CaAg3Fe4O12 (space group Im-3) by DFT-r2SCAN → volume 10.2 Å^3/atom
MoPt2 (space group Immm) by DFT-PBE → E_form -0.37 eV per atom
LiMnScSe3 (space group P6322) by r2SCAN+rVV10 → E_form -1.49 eV per atom
Cu2FeO4 (space group Fd-3m) by DFT-r2SCAN → volumetric mass density 5.83 g/cm³, formation energy with respect to competing phases 20 meV/atom, energy of cohesion 4.43 eV per atom, D(E_F) 0.52 per eV per atom
wurtzite-derived Zn2SbN3 (space group Cmc21) by DFT-PBE → total magnetic moment per atom 0.00 μ_B/atom
BiAsP2Se6 (space group P1) by DFT-HSE06 → computed electronic band gap 0.59 eV
rutile MnF2 by DFT-r2SCAN → volume 13.0 Å^3/atom; vs measured: volume = 13.11 Å³/atom (diffraction)
Fe2CrO4 (space group P-4m2) by r2SCAN+U (remark: the magnetic order is undecided) → maximum local magnetic moment 3.99 μ_B, saturation magnetisation μ_0M_s 0.15 T; vs measured: Fe2CrO4 (spinel, Fd-3m): saturation moment per atom = 0.343 μB
Sc2InAl (space group Fm-3m) by DFT-r2SCAN → bulk modulus 77 GPa
SrLuAlO4 (space group I4mm) by DFT-HSE06 → computed electronic band gap 5.50 eV
Fe2RhPt (space group I4/mmm) by DFT-r2SCAN → total magnetic moment per atom 0.00 μ_B/atom
PdCrCl6 (space group P2/c) by r2SCAN+U+rVV10 → E_form -0.99 eV per atom
Sr2NiRhO6 (space group Fm-3m) by r2SCAN+U → computed electronic band gap 0.45 eV
TlZn3PS3 (space group R3m) by r2SCAN+rVV10 → volume 21.3 Å^3/atom
Zr2NiGa8 (space group P4/mmm) by DFT-r2SCAN → volumetric mass density 7.34 g/cm³, formation energy with respect to competing phases 25 meV/atom, energy of cohesion 3.97 eV per atom, D(E_F) 0.30 per eV per atom
ScMg2Si2 (space group P4/mmm) by DFT-r2SCAN → total magnetic moment per atom 0.00 μ_B/atom